Calculated properties

MoRu2Al [P4/mmm] | GGA-PBEsol | C13 210.1 GPa | C33 388.9 GPa | C44 126.5 GPa | isotropically averaged Drude plasma energy 4.729 eV | unscreened plasma energy in the basal plane 4.313 eV | ħω_p,c 5.468 eV
AgCuRu [P3m1] | r²SCAN | C13 103.7 GPa | C33 264.9 GPa | C44 49.98 GPa | isotropically averaged Drude plasma energy 6.189 eV | unscreened plasma energy in the basal plane 6.834 eV | ħω_p,c 4.640 eV
ordered Sc0.25Ga0.25Al0.5N [P4mm] | GGA-PBEsol | C13 154.0 GPa | C33 391.0 GPa | C44 213.2 GPa | Poisson's ratio (Hill) 0.202 | vL (polycrystal) 9.616 km/s | speed of sound (shear waves, polycrystal) 5.876 km/s
GaBNP [P3m1], -3% biaxial strain in the (0001) plane | GGA-PBEsol | C13 67.27 GPa | C33 487.9 GPa | C44 85.14 GPa | strain energy 30.16 meV per atom | half-trace of the in-plane stress tensor (compression negative) -14.33 GPa | Poisson's ratio (Hill) 0.242
L10 PtZn [P4/mmm] | GGA-PBEsol | C13 173.9 GPa | C33 241.8 GPa | C44 90.44 GPa | isotropically averaged Drude plasma energy 7.520 eV | unscreened plasma energy in the basal plane 6.754 eV | ħω_p,c 8.854 eV
LaCu2 [P6/mmm] | GGA-PBEsol | C13 55.90 GPa | C33 81.85 GPa | C44 23.90 GPa | isotropically averaged Drude plasma energy 5.243 eV | unscreened plasma energy in the basal plane 5.658 eV | ħω_p,c 4.295 eV
hexagonal TaB2 | GGA-PBEsol | C13 211.4 GPa | C33 485.1 GPa | C44 227.3 GPa | Poisson's ratio (Hill) 0.225 | vL (polycrystal) 7.002 km/s | speed of sound (shear waves, polycrystal) 4.172 km/s
2H-SnS2, under biaxial strain of +1% in the (0001) plane | PBE+D3(BJ) | C13 14.75 GPa | C33 30.26 GPa | C44 12.39 GPa | strain energy 1.833 meV per atom | Poisson's ratio (Hill) 0.230; vs expt.: unstrained SnS2 (2H (also labelled 1T), trigonal berndtite, P-3m1): C33 39 GPa (single crystal, 295 K, rho*v_L^2 from time-domain Brillouin scattering velocity)
hexagonal Li3Sb [P63/mmc] | GGA-PBEsol | C13 1.76 GPa | C33 76.54 GPa | C44 16.35 GPa | Poisson's ratio (Hill) 0.172 | vL (polycrystal) 4.539 km/s | speed of sound (shear waves, polycrystal) 2.856 km/s
NiCuAl2 [P4/mmm] | r²SCAN | C13 132.1 GPa | C33 198.0 GPa | C44 125.3 GPa | isotropically averaged Drude plasma energy 6.706 eV | unscreened plasma energy in the basal plane 6.940 eV | ħω_p,c 6.211 eV
Zn2HgSSe2 [I-4m2] | GGA-PBEsol | C13 54.77 GPa | C33 84.31 GPa | C44 32.03 GPa | Poisson's ratio (Hill) 0.337 | vL (polycrystal) 3.920 km/s | speed of sound (shear waves, polycrystal) 1.945 km/s
Nb2Mo [P-3m1] | r²SCAN | C13 178.5 GPa | C33 218.8 GPa | C44 74.29 GPa | isotropically averaged Drude plasma energy 8.153 eV | unscreened plasma energy in the basal plane 8.130 eV | ħω_p,c 8.198 eV
ordered Ta0.5Nb0.5C [R-3m] | GGA-PBEsol | C13 210.7 GPa | C33 573.9 GPa | C44 265.7 GPa | Poisson's ratio (Hill) 0.223 | vL (polycrystal) 7.505 km/s | speed of sound (shear waves, polycrystal) 4.483 km/s
AgCuGe2 [P-3m1] | GGA-PBEsol | C13 64.18 GPa | C33 159.6 GPa | C44 33.97 GPa | isotropically averaged Drude plasma energy 7.582 eV | unscreened plasma energy in the basal plane 8.194 eV | ħω_p,c 6.176 eV
ordered Sc0.5In0.5N [P4/nmm] | GGA-PBEsol | C13 130.9 GPa | C33 316.9 GPa | C44 135.8 GPa | Poisson's ratio (Hill) 0.240 | vL (polycrystal) 7.373 km/s | speed of sound (shear waves, polycrystal) 4.313 km/s
hexagonal NiSe [P63/mmc] | GGA-PBEsol | C13 100.6 GPa | C33 203.4 GPa | C44 22.95 GPa | isotropically averaged Drude plasma energy 5.362 eV | unscreened plasma energy in the basal plane 4.804 eV | ħω_p,c 6.333 eV
TiAgGa2 [I-4m2] | GGA-PBEsol | C13 80.75 GPa | C33 157.6 GPa | C44 39.91 GPa | isotropically averaged Drude plasma energy 4.846 eV | unscreened plasma energy in the basal plane 4.355 eV | ħω_p,c 5.702 eV
WC-type TaC | GGA-PBEsol | C13 149.8 GPa | C33 786.0 GPa | C44 86.88 GPa | Poisson's ratio (Hill) 0.296 | vL (polycrystal) 5.988 km/s | speed of sound (shear waves, polycrystal) 3.222 km/s; vs expt.: TaC (Fm-3m): Poisson's ratio 0.24 (298 K)
AgCuSn2 [P-3m1] | GGA-PBEsol | C13 55.73 GPa | C33 136.0 GPa | C44 40.35 GPa | isotropically averaged Drude plasma energy 7.520 eV | unscreened plasma energy in the basal plane 8.027 eV | ħω_p,c 6.387 eV
MoTaW2 [P4/mmm] | r²SCAN | C13 175.8 GPa | C33 483.8 GPa | C44 110.0 GPa | isotropically averaged Drude plasma energy 6.812 eV | unscreened plasma energy in the basal plane 6.757 eV | ħω_p,c 6.921 eV
RuCuAl2 [P4/mmm] | GGA-PBEsol | C13 125.0 GPa | C33 255.5 GPa | C44 108.7 GPa | isotropically averaged Drude plasma energy 5.593 eV | unscreened plasma energy in the basal plane 5.879 eV | ħω_p,c 4.972 eV
ordered MoAs0.5P0.5 [P-6m2] | GGA-PBEsol | C13 163.2 GPa | C33 460.1 GPa | C44 173.9 GPa | isotropically averaged Drude plasma energy 5.298 eV | unscreened plasma energy in the basal plane 4.932 eV | ħω_p,c 5.964 eV
Mg2ZnTe3 [I-4m2] | GGA-PBEsol | C13 34.18 GPa | C33 54.43 GPa | C44 18.57 GPa | Poisson's ratio (Hill) 0.341 | vL (polycrystal) 3.697 km/s | speed of sound (shear waves, polycrystal) 1.818 km/s
AlBP2 [P-4m2] | GGA-PBEsol | C13 74.34 GPa | C33 238.1 GPa | C44 87.77 GPa | Poisson's ratio (Hill) 0.234 | calculated Vickers hardness (empirical relation) 11.26 GPa | vL (polycrystal) 9.031 km/s